Calculated properties

compound & symmetry & system & theory & remark & atomic volume [Å³/atom] & expt. \\
\hline
ZrTiSr2O6 & No. 123 & external pressure of 3 GPa & PET-OMAD-S (machine-learned potential) & - & 12.7 & - \\
AuGaBr4 & C2/m & - & LDA & - & 25.1 & - \\
In3GaN3As & Pm & - & PET-MAD-S 1.6 (machine-learned potential) & - & 17.1 & - \\
HfZrTi2O8 & Cm & - & r²SCAN & - & 13.3 & - \\
Sn2S3Se & No. 8 & -0.75% biaxial strain parallel to (100) & PBE+D3 & - & 24.0 & - \\
WMo3S8 & No. 44 & -2% biaxial strain parallel to (010) & rev-vdW-DF2 & - & 17.4 & - \\
AgRbGeF6 & No. 156 & +1.6% axial strain in the [0001] direction & LDA & doubtful: it relaxed to a cell whose proportions differ from the given one's by over 8% & 13.2 & - \\
B2 RuNb & Pm-3m & - & PET-OMat-S (machine-learned potential) & - & 16.1 & volume = 16.14 Å³/atom (diffraction) \\
LuYLa2O6 & No. 156 & -2.25% biaxial strain parallel to (0001) & PBEsol & - & 14.1 & - \\
SnPb2Si3Ge6 & P31m & -0.8% biaxial strain in the (0001) plane & PBEsol & - & 25.2 & - \\
La2I3Br3 & P-6 & -1% biaxial strain in the (11-20) plane & PBEsol & - & 33.4 & - \\
CoNiGeSi & P21 & -1.6% biaxial strain in the (001) plane & PBE & - & 11.8 & - \\
ZnMnAsF & No. 156 & external pressure of 6 GPa & LDA & - & 17.0 & - \\
GaCuSSe & No. 9 & +0.75% biaxial strain parallel to (001) & PET-OMat-S (machine-learned potential) & - & 20.9 & - \\
Pt & Fm-3m & -0.8% biaxial strain in the (001) plane & PBEsol & - & 15.0 & unstrained Pt (Fm-3m): volume = 15.09 Å³/atom (diffraction) \\
Pd3Ga & Pm-3m & - & PBE & - & 15.1 & - \\